Within DFT-PBEsol, cubic diamond (carbon) (+1% biaxial strain in the (001) plane) is found to have a density of 3.486 g/cm³, a mean distance to the nearest neighbour of 1.549 Å, a shortest distance from C to its first shell of neighbours of 1.549 Å, a longest distance from C to its first shell of neighbours of 1.549 Å and a strain normal to the (001) plane of -0.263 %. Experiment gives unstrained C (diamond, Fd-3m) a density of 3.514 g/cm³ (theoretical (X-ray) density).
Within DFT-PBEsol, cadmium(II) sulfide (space group P63mc) is found to have a density of 4.835 g/cm³, a mean distance to the nearest neighbour of 2.525 Å, a lattice constant a of 4.127 Å, a lattice constant c of 13.46 Å and a mean distance from the Cd site to its 4 nearest neighbours of 2.526 Å. In experiments on CdS (phase not stated), the density is 4.82 g/cm³ (single crystal, hexagonal, class 6mm).
BeCdMgS3 (space group P3m1) was studied in DFT-PBEsol, where its density equals 3.294 g/cm³, its mean distance to the nearest neighbour equals 2.286 Å, its lattice constant a equals 3.819 Å, its lattice constant c equals 9.656 Å and its mean distance from the Be site to its 4 nearest neighbours equals 2.231 Å.
Sr2PdSe3 (space group Immm) was studied in DFT (r2SCAN), where its density equals 5.267 g/cm³, its mean distance to the nearest neighbour equals 2.694 Å, its lattice constant a equals 4.197 Å, its lattice constant b equals 4.908 Å, its lattice constant c equals 15.87 Å and its mean distance from the Se site to its first shell of neighbours equals 2.485 Å.
Ca2Si (space group Fm-3m) was studied in DFT-PBEsol, where its density equals 2.017 g/cm³, its mean distance to the nearest neighbour equals 3.070 Å, its lattice constant a equals 7.090 Å and its mean distance from the Ca site to its 4 nearest neighbours equals 3.070 Å. In experiments on Ca2Si (PbCl2 type, Pnma), the density is 2.17 g/cm³.
Within DFT-PBEsol, L10 CuNi (space group P4/mmm) is found to have a density of 9.419 g/cm³, a mean distance to the nearest neighbour of 2.466 Å, a lattice constant a of 2.466 Å, a lattice constant c of 3.545 Å and a mean distance from the Ni site to its 12 nearest neighbours of 2.479 Å.
Within DFT (r2SCAN), CdCsH3 (space group Pm-3m) is found to have a density of 5.179 g/cm³, a mean distance to the nearest neighbour of 2.329 Å, a lattice constant a of 4.302 Å and a mean distance from the H site to its 2 nearest neighbours of 2.151 Å.
Hg2MgTe3 (space group I-4m2) was studied in DFT-PBEsol, where its density equals 6.542 g/cm³, its mean distance to the nearest neighbour equals 2.803 Å, its lattice constant a equals 4.616 Å, its lattice constant c equals 19.26 Å and its mean distance from the Hg site to its 4 nearest neighbours equals 2.823 Å.
Within DFT-PBEsol, ullmannite-type PdSbS is found to have a density of 7.391 g/cm³, a mean distance to the nearest neighbour of 2.511 Å, a lattice constant a of 6.161 Å and a mean distance from the Pd site to its 6 nearest neighbours of 2.571 Å. In the lab, it shows a = 6.185 Å.
TiSiN (space group I-4m2) was studied in DFT (r2SCAN), where its density equals 4.419 g/cm³, its mean distance to the nearest neighbour equals 1.907 Å, its lattice constant a equals 4.419 Å, its lattice constant c equals 6.924 Å and its mean distance from the Si site to its 3 nearest neighbours equals 2.088 Å.
Within DFT (r2SCAN), Cu2BeS2 (space group I4/mmm) is found to have a density of 4.600 g/cm³, a mean distance to the nearest neighbour of 2.478 Å, a lattice constant a of 3.395 Å, a lattice constant c of 12.54 Å and a mean distance from the Be site to its 8 nearest neighbours of 2.801 Å.
Within DFT-PBEsol, WVGeSi3 (space group P4mm) is found to have a density of 8.124 g/cm³, a mean distance to the nearest neighbour of 2.568 Å, a lattice constant a of 3.185 Å, a lattice constant c of 7.893 Å and a mean distance from the V site to its 10 nearest neighbours of 2.594 Å.
Within DFT-PBEsol, AlGa3N4 (space group I-42m) is found to have a density of 5.445 g/cm³, a mean distance to the nearest neighbour of 1.913 Å, a lattice constant a of 4.467 Å, a lattice constant c of 8.931 Å and a mean distance from the N site to its 4 nearest neighbours of 1.934 Å.
Al2ScBiN4 (space group R-3m) was studied in DFT-PBEsol, where its density equals 6.887 g/cm³, its mean distance to the nearest neighbour equals 2.161 Å, its lattice constant a equals 3.115 Å, its lattice constant c equals 31.33 Å and its mean distance from the Bi site to its 6 nearest neighbours equals 2.511 Å.
Within DFT (r2SCAN), lanthanum monophosphide (space group P63/mmc) is found to have a density of 4.930 g/cm³, a mean distance to the nearest neighbour of 3.062 Å, a lattice constant a of 4.221 Å, a lattice constant c of 7.415 Å and a mean distance from the P site to its 6 nearest neighbours of 3.062 Å. Experimentally, LaP (Fm-3m) has a density of 5.22 g/cm³.
Within DFT-PBEsol, Zn4TeSe3 (space group P-43m) is found to have a density of 5.468 g/cm³, a mean distance to the nearest neighbour of 2.476 Å, a lattice constant a of 5.750 Å, a mean distance from Se to its 4 nearest neighbours of 2.462 Å and a mean distance from Te to its 4 nearest neighbours of 2.578 Å.
Al6P5N (space group P31m) was studied in DFT-PBEsol, where its density equals 2.500 g/cm³, its mean distance to the nearest neighbour equals 2.172 Å, its lattice constant a equals 6.453 Å, its lattice constant c equals 6.093 Å, its mean distance from N to its 4 nearest neighbours equals 1.947 Å and its mean distance from P to its 4 nearest neighbours equals 2.363 Å.
TiNbC2 (space group P4/mmm) was studied in DFT-PBEsol, where its density equals 6.517 g/cm³, its mean distance to the nearest neighbour equals 2.187 Å, its lattice constant a equals 3.099 Å, its lattice constant c equals 4.373 Å and its mean distance from the Ti site to its 6 nearest neighbours equals 2.190 Å.
Within DFT-PBEsol, Cd2SrSi2 (space group P-3m1) is found to have a density of 5.019 g/cm³, a mean distance to the nearest neighbour of 2.745 Å, a lattice constant a of 4.458 Å, a lattice constant c of 7.085 Å and a mean distance from the Cd site to its 4 nearest neighbours of 2.652 Å.
rock-salt hafnium(IV) carbide was studied in DFT-PBEsol, where its density equals 12.94 g/cm³, its mean distance to the nearest neighbour equals 2.303 Å, its lattice constant a equals 4.607 Å and its mean distance from the Hf site to its 6 nearest neighbours equals 2.303 Å. In the lab, it shows a density of 12.7 g/cm³ (face-centred cubic, theoretical density) and a = 4.639 Å (NaCl type).
Within DFT-PBEsol, LiAlGe (space group I41md) is found to have a density of 2.900 g/cm³, a mean distance to the nearest neighbour of 2.622 Å, a lattice constant a of 4.060 Å, a lattice constant c of 14.81 Å and a mean distance from the Li site to its 12 nearest neighbours of 3.150 Å.
Within DFT-PBEsol, copper indium selenide (space group R-3m) is found to have a density of 5.350 g/cm³, a mean distance to the nearest neighbour of 2.361 Å, a lattice constant a of 4.049 Å, a lattice constant c of 22.05 Å and a mean distance from the Se site to its first shell of neighbours of 2.232 Å. Experiment gives CuInSe2 (chalcopyrite, I-42d) a density of 5.77 g/cm³.
AlGa3P4 (space group P-4m2) was studied in DFT-PBEsol, where its density equals 3.703 g/cm³, its mean distance to the nearest neighbour equals 2.357 Å, its lattice constant a equals 3.854 Å, its lattice constant c equals 10.87 Å and its mean distance from the P site to its 4 nearest neighbours equals 2.358 Å.
GaAlN2 (space group R-3m) was studied in DFT-PBEsol, where its density equals 5.849 g/cm³, its mean distance to the nearest neighbour equals 2.055 Å, its lattice constant a equals 2.925 Å, its lattice constant c equals 14.33 Å and its mean distance from the Al site to its 6 nearest neighbours equals 2.040 Å.
MgO (space group Fm-3m) (+2.4% biaxial strain in the (001) plane) was studied in DFT-PBEsol, where its density equals 3.454 g/cm³, its mean distance to the nearest neighbour equals 2.079 Å, its shortest distance from Mg to its first shell of neighbours equals 2.079 Å, its longest distance from Mg to its first shell of neighbours equals 2.159 Å and its strain normal to the (001) plane equals -1.396 %. As measured, unstrained MgO (Fm-3m) has a density of 3.58 g/cm³ (Irtran 5).
Al2RuNi (space group P4/mmm) was studied in DFT-PBEsol, where its density equals 7.085 g/cm³, its mean distance to the nearest neighbour equals 2.534 Å, its lattice constant a equals 2.971 Å, its lattice constant c equals 5.675 Å and its mean distance from the Ru site to its 8 nearest neighbours equals 2.538 Å.
Within DFT-PBEsol, lithium gallium disulfide (space group I-42d) is found to have a density of 2.967 g/cm³, a mean distance to the nearest neighbour of 2.312 Å, a lattice constant a of 5.554 Å, a lattice constant c of 10.22 Å and a mean distance from the S site to its 4 nearest neighbours of 2.344 Å. Measurements on LiGaS2 (Pna21) find a density of 2.94 g/cm³ (calculated X-ray density).
Within DFT-PBEsol, Hf2ZrTiN4 (space group I-4m2) is found to have a density of 10.35 g/cm³, a mean distance to the nearest neighbour of 2.213 Å, a lattice constant a of 4.460 Å, a lattice constant c of 8.902 Å and a mean distance from the Ti site to its 6 nearest neighbours of 2.224 Å.
tantalum monophosphide (space group P63/mmc) was studied in DFT-PBEsol, where its density equals 11.44 g/cm³, its mean distance to the nearest neighbour equals 2.517 Å, its lattice constant a equals 3.257 Å, its lattice constant c equals 6.696 Å and its mean distance from the Ta site to its 6 nearest neighbours equals 2.517 Å. When TaP (α) is measured, the density is 11.04 g/cm³ (X-ray).
perovskite potassium tantalum oxide (-3.6% biaxial strain in the (001) plane) was studied in DFT (r2SCAN), where its density equals 7.401 g/cm³, its mean distance to the nearest neighbour equals 2.106 Å, its shortest distance from Ta to its first shell of neighbours equals 1.926 Å, its longest distance from Ta to its first shell of neighbours equals 2.026 Å and its strain normal to the (001) plane equals 1.423 %. In experiments on unstrained KTaO3 (cubic perovskite, Pm-3m), the density is 7.012 g/cm³.
Within DFT-PBEsol, Co2LiNaO4 (space group R-3m) (2 + 2 superlattice) is found to have a density of 5.110 g/cm³, a mean distance to the nearest neighbour of 1.988 Å, a lattice constant a of 2.853 Å, a lattice constant c of 58.56 Å, a mean distance from Li to its 6 nearest neighbours of 2.098 Å and a mean distance from Na to its 6 nearest neighbours of 2.311 Å.
Within DFT-PBEsol, sperrylite (platinum diarsenide) is found to have a density of 10.70 g/cm³, a mean distance to the nearest neighbour of 2.451 Å, a lattice constant a of 5.983 Å and a mean distance from the As site to its 4 nearest neighbours of 2.479 Å. Experimentally, it has a density of 10.5 g/cm³ (sperrylite) and a = 5.967 Å (pyrite type, X-ray diffraction).